DFT results

Compound	Space group	System	expt.	Theory	Remark	Compression modulus [GPa]
ordered Sn<sub>0.375</sub>Si<sub>0.625</sub>	P3m1	-	-	PET-MAD-S 1.6 (machine-learned potential)	-	63
O<sub>8</sub>SiSnZn<sub>4</sub>	I-4	-	-	SevenNet-0 (machine-learned potential)	-	111
rock-salt NZr	Fm-3m	-	bulk modulus 248 GPa	LAK	-	251
Co	Im-3m	-	Co (P63/mmc): bulk modulus 190 GPa (single crystal, from ultrasonic elastic constants)	MEAM (force field)	doubtful: the cell is unstable against strain in DFT	197
AgCuSn2	Pnnm	-	-	MACE-MPA-0 (machine-learned potential)	-	58
V6BiSb	P-6m2	-	-	PET-OMat-S (machine-learned potential)	-	117
MgZnSi2O6	R3	-	-	rigid-ion Morse (force field)	-	194
Si<sub>2</sub>TaZr	Pmmm	-	-	PET-OMAD-S (machine-learned potential)	-	154
ordered AlP<sub>0.25</sub>As<sub>0.75</sub>	Pmm2	-	-	GFN1-xTB (tight binding)	-	68
Al<sub>2</sub>GaN<sub>4</sub>Sc	P-42m	-	-	PET-OMAD-S+D3(BJ) (machine-learned potential)	-	183
B2 AgMg	-	-	bulk modulus 64.8 GPa (beta', single crystal, 350 K, from single-crystal elastic constants)	SevenNet-0 (machine-learned potential)	-	59
IrS<sub>6</sub>Sr<sub>2</sub>Ti	I4/m	-	-	MACE-MPA-0 (machine-learned potential)	-	80
1T-HfS<sub>2</sub>	-	-	bulk modulus 31.9 GPa	PET-OMat-S+D3(BJ) (machine-learned potential)	-	42
SnSi7C8	Pm	-	-	GGA-PBE	-	198
HfS<sub>2</sub>Se<sub>2</sub>Ti	C2	-	-	PET-OMat-S (machine-learned potential)	-	8
AgCuInSn	Pm	-	-	PET-OMAD-S (machine-learned potential)	-	68
AlLa<sub>2</sub>O<sub>6</sub>Ru	R-3	-	-	PET-OMat-S (machine-learned potential)	-	182
CoFe<sub>4</sub>Ni	Amm2	-	-	MEAM (force field)	-	190
MoGeSi	I4mm	-	-	SevenNet-0 (machine-learned potential)	-	190
Al<sub>2</sub>NP	P3m1	-	-	GGA-PBE	-	108
AgCo<sub>2</sub>Cu	P3m1	-	-	PET-OMat-S (machine-learned potential)	-	141
Co<sub>3</sub>IrSi<sub>4</sub>	R3	-	-	GFN1-xTB (tight binding)	-	172
Ba<sub>2</sub>InNbO<sub>6</sub>	P4/mmm	-	-	GGA-PBEsol	-	148
InGa2N3	I-4m2	-	-	GGA-PBE	-	150
Y6ScAlN8	C2/m	-	-	SevenNet-l3i5 (machine-learned potential)	-	163
InGaP2	P3m1	-	-	GGA-PBEsol	-	73
CaTaO3	Pm-3m	on the lattice of SrTaO3	-	GGA-PBEsol	-	180
GaIn<sub>2</sub>P<sub>2</sub>Sb	P3m1	-	-	PET-OMAD-S (machine-learned potential)	-	56
InN<sub>2</sub>Y	R-3m	-	-	PET-OMAD-S+D3(BJ) (machine-learned potential)	-	172
rock-salt SY	Fm-3m	-	bulk modulus 93 GPa	GGA-PBEsol	-	105
BaCsI<sub>3</sub>	Pm-3m	-	-	PET-OMat-S (machine-learned potential)	-	11
GaN<sub>2</sub>Y	Pmc2<sub>1</sub>	-	-	PET-OMAD-S+D3(BJ) (machine-learned potential)	-	138